DFT results

BeCu4S4Te (R3m) by HSE06 -> mean atomic volume 18.0 Å^3/atom
ZnCd3O8 (R-3) by HSE06 -> mean atomic volume 11.8 Å^3/atom
LiAcPH (P4/nmm) by PBEsol -> mean atomic volume 17.7 Å^3/atom
OsIn3 (P42/mnm) by r2SCAN -> mean atomic volume 22.7 Å^3/atom
Sr3SiO (Imma) by PBEsol -> mean atomic volume 25.0 Å^3/atom [lab value: Sr3SiO (Pnma): volume = 25.54 Å³/atom (diffraction)]
K2Na2MgZn3P4 (Fmm2), uniaxial strain ∥ [100]: +2% by r2SCAN -> mean atomic volume 21.8 Å^3/atom
TiCr2 (Fd-3m), -3% biaxial strain in the (001) plane by MACE-MPA-0 (machine-learned potential) -> mean atomic volume 13.3 Å^3/atom [lab value: unstrained TiCr2 (P63/mmc): volume = 14.05 Å³/atom (diffraction)]
La2PtAl3 (R-3m) by r2SCAN -> mean atomic volume 21.2 Å^3/atom
C2INO (P-1), at a pressure of 4 GPa by rVV10 -> mean atomic volume 16.4 Å^3/atom
AlBiS2 (P2/c) by PET-OMat-S (machine-learned potential) -> mean atomic volume 22.4 Å^3/atom
germanium diselenide (Pa-3) by PBEsol -> mean atomic volume 24.2 Å^3/atom
NbNi2 (Cmcm) by r2SCAN -> mean atomic volume 13.0 Å^3/atom
ScRuPtSn (I-4m2) by rev-vdW-DF2 -> mean atomic volume 17.2 Å^3/atom
Zr2GeS5Te (Cm) by r2SCAN+rVV10 -> mean atomic volume 24.7 Å^3/atom
ZrIn6 (Fm-3m) by r2SCAN+D3(BJ)-ATM -> mean atomic volume 24.9 Å^3/atom
La5YAu4Ga2 (I4mm) by PBEsol -> mean atomic volume 25.0 Å^3/atom
La2AlPtGe2 (Pc) by HSE06 -> mean atomic volume 23.3 Å^3/atom
MgPb2Zn2Se5 (I-4m2) by LDA -> mean atomic volume 27.7 Å^3/atom
SnSi5 (I-4m2) by r2SCAN -> mean atomic volume 22.3 Å^3/atom
cristobalite-type germania (P41212) by AM05 -> mean atomic volume 15.5 Å^3/atom [lab value: GeO2 (P42/mnm): volume = 9.20 Å³/atom (diffraction)]
KMgAs (P4/nmm) by LDA -> mean atomic volume 25.3 Å^3/atom
Mg2CdZnO4 (P-4m2), at a pressure of 6 GPa by vdW-DF3-opt2 -> mean atomic volume 12.4 Å^3/atom
ZnSb2 (Pna21) by LDA -> mean atomic volume 29.8 Å^3/atom
Ba2Ge (Fm-3m) by PET-OMAD-S (machine-learned potential) -> mean atomic volume 41.3 Å^3/atom [lab value: Ba2Ge (Pnma): volume = 38.42 Å³/atom (diffraction)]
ε-indium monoselenide by LDA -> mean atomic volume 27.9 Å^3/atom
Fr2MoOI5 (I4mm), uniaxial strain ∥ [110]: -3% by r2SCANh (remark: not the ground state) -> mean atomic volume 43.8 Å^3/atom
Sn6SSeTe4 (P3m1) by r2SCAN+rVV10 -> mean atomic volume 29.6 Å^3/atom
Ba2CdO3 (Immm) by r2SCAN -> mean atomic volume 18.3 Å^3/atom
NaTlSe2 (R3m) by PBEsol -> mean atomic volume 25.4 Å^3/atom
MgCdInBi (Pmmm), uniaxial strain ∥ [001]: -0.8% by HSE06 -> mean atomic volume 25.6 Å^3/atom
Ge7S3Se4 (R3m) by PET-OMAD-S (machine-learned potential) -> mean atomic volume 20.9 Å^3/atom
NbTaB2 (Pmc21) by HISS -> mean atomic volume 11.2 Å^3/atom